Computed values

crystal & space group & system & theory & remark & result & experiment \\
\hline
Rb$_{2}$MnI$_{6}$ (111) & #225 & 12.8 Å thick film & DFT-PBEsol & - & surface energy σ 0.07 J/m² & - \\
LiC$_{2}$HO$_{2}$ (010) & #2 & 9.4 Å thick film & optB88-vdW & - & EA 3.60 eV & - \\
In$_{3}$Ga$_{21}$Te$_{10}$Br$_{2}$S$_{12}$ & #143 & distant dopant pair & PBEsol+D3(BJ) & doubtful: it includes the strain energy of another functional's geometry & pair interaction energy (negative = attractive) 0.066 eV & - \\
CrNi$_{7}$ & #187 & Co$_{\mathrm{Ni}}$ (site 3 of 3), sublattice concentration 1/21 & DFT-r2SCAN & - & electronic density of states near the Fermi level (within about 0.4 eV) 1.267 states/eV per atom; spin polarization near E$_{F}$ -29.60 %; net spin magnetisation per cell 22.12 μB; maximum site-projected spin moment 2.647 μB & - \\
SrSc$_{2}$O$_{4}$ & #63 & K$_{\mathrm{Sr}}$, sublattice concentration 1/6 & DFT-PBEsol & - & ΔE$_{sub}$ 4.55 eV & - \\
LaCoN$_{3}$ (010) & #12 & 8.0 Å thick film & DFT-HSE06 & - & calculated band-gap energy 1.30 eV & - \\
LiGaS$_{2}$ & #122 & - & HSEsol & - & calculated band-gap energy 4.26 eV & LiGaS2 (Pna21): band gap 3.93 eV (300 K, optical absorption) \\
PbCdSnTe3 & Imm2 & - & DFT-r2SCAN & - & calculated band-gap energy 0.00 eV & - \\
Ca$_{6}$Sc$_{2}$Cu$_{3}$Au$_{5}$ & #107 & - & SevenNet-0 (machine-learned potential) & - & highest Γ-point phonon frequency of the simulation cell 191.5 cm-1; energy of mixing ΔE$_{mix}$ (reference states: Ca$_{3}$ScAu$_{4}$ and Ca$_{3}$ScCu$_{4}$, both in space group P4/mmm) 0.794 meV per atom & - \\
WSiGe & #153 & - & DFT-r2SCAN & - & theoretical density 11.10 g/cc; average nearest-neighbor distance 2.607 Å; cell parameter a 4.691 Å; length of lattice vector c 6.704 Å; average bond length from Si to its 10 closest atoms 2.668 Å; average bond length from Ge to its 10 closest atoms 2.671 Å & - \\
Pd$_{8}$Te (100) & #139 & 8.3 Å thick film & r²SCAN+SOC & doubtful: it includes the strain energy of another functional's geometry & surface energy σ 1.57 J/m² & - \\
CuBiSF2 & Cmcm & (110) surface, 7.3 Å film & DFT-HSE06 & - & surface energy σ 0.16 J/m² & - \\
MgMnRh$_{2}$ & #123 & Fe$_{\mathrm{Mn}}$, sublattice concentration 1/8 & DFT-PBEsol & - & cell parameter a 4.278 Å; length of lattice vector c 2.989 Å; average of the 8 shortest interatomic distances from the doping site 2.597 Å; volumetric strain based on volume per atom -0.220 % & - \\
BaCaCu$_{2}$Si$_{2}$ (11-20) & #164 & 4.1 Å thick film & DFT-r2SCAN & - & surface energy σ 0.97 J/m² & - \\
NbAu$_{2}$Ag & #123 & - & DFT-PBEsol & - & V/N 17.0 Å³ per atom & - \\
Rh$_{2}$NiSn & #225 & - & DFT-PBEsol & - & cell parameter a 6.107 Å & a = 6.136 Å (L2_1 Heusler, 293 K) \\
ScNi$_{2}$Sb (10-10) & #194 & 3.6 Å thick film & SevenNet-l3i5 (machine-learned potential) & - & surface energy σ 1.72 J/m² & - \\
Ni$_{3}$Sn$_{2}$Sb$_{2}$ (010) & #8 & 4.0 Å thick film & DFT-r2SCAN & - & electronic density of states near the Fermi level (within about 0.2 eV) 0.531 states/eV per atom & - \\
Sb2S2Te & R-3m & sheet, 2 layers & PBEsol+D3 & - & cleavage energy E$_{cl}$ 0.56 J/m² & - \\
Hf$_{4}$VS$_{9}$Te & #156 & - & rVV10 & - & cell parameter a 3.645 Å; length of lattice vector c 29.67 Å & - \\
CrPd6In & Pmmm & Mg substituting for In, 1 in 4 & DFT-PBEsol & - & electronic density of states near the Fermi level (within about 0.4 eV) 0.953 states/eV per atom; net spin magnetisation per cell 0.000 μB; maximum site-projected spin moment 2.785 μB & - \\
SnSiS$_{2}$Te$_{2}$ & #4 & - & r²SCAN+D3(BJ) & doubtful: two programs disagree under rev-vdW-DF2 & length of lattice vector c 7.424 Å & - \\
Ca$_{3}$Mg$_{4}$Sc & #123 & Eu$_{\mathrm{Ca}}$ (next to 5 Ca, 8 Mg and 1 Sc), sublattice concentration 1/12 & DFT-HSE06 & doubtful: it includes the strain energy of another functional's geometry & ΔE$_{sub}$ 0.01 eV & - \\
Mg2HgSe3 & Cc & - & DFT-PBEsol & doubtful & hole conductivity effective mass (directional harmonic mean) 0.400 m0 & - \\
La2Ag3GaAl4 & P-4m2 & neutral Al vacancy (site 3 of 3), 30-atom cell & r²SCAN+SOC & - & electronic density of states near the Fermi level (within about 0.4 eV) 0.508 states/eV per atom & - \\
TaAlB (001) & #63 & 6.2 Å thick film & HISS & doubtful: it includes the strain energy of another functional's geometry & surface energy σ 2.75 J/m² & - \\
LiCu$_{3}$TiTe$_{4}$ & #215 & - & DFT-HSE06 & - & calculated widest gap in the density of states around E$_{F}$ 1.785 eV; calculated E$_{gap}$ (HOMO-LUMO) 1.785 eV & band gap 1.34 eV (powder, diffuse reflectance) \\
ZrTe & #129 & - & HSE06+D3(BJ) & doubtful: it includes the strain energy of another functional's geometry & enthalpy of formation -1.08 eV atom⁻¹ & - \\
4H-AgI & - & - & rVV10 & - & V/N 32.7 Å³ per atom & AgI (P6mm): volume 34.45 Å³/atom (diffraction) \\
TaAs & #109 & Cd$_{\mathrm{Ta}}$, sublattice concentration 1/18 & DFT-r2SCAN & - & cell parameter a 3.459 Å; length of lattice vector c 11.75 Å; average of the 6 shortest interatomic distances from the doping site 2.713 Å; volumetric strain based on volume per atom 1.266 % & - \\
V$_{7}$Mo$_{2}$ (100) & #12 & 4.5 Å thick film & DFT-PBEsol & - & surface energy σ 3.09 J/m² & - \\
BaCuSi$_{2}$P$_{3}$ & #11 & - & DFT-HSE06 & - & calculated widest gap in the density of states around E$_{F}$ 1.154 eV; calculated E$_{gap}$ (HOMO-LUMO) 1.154 eV & - \\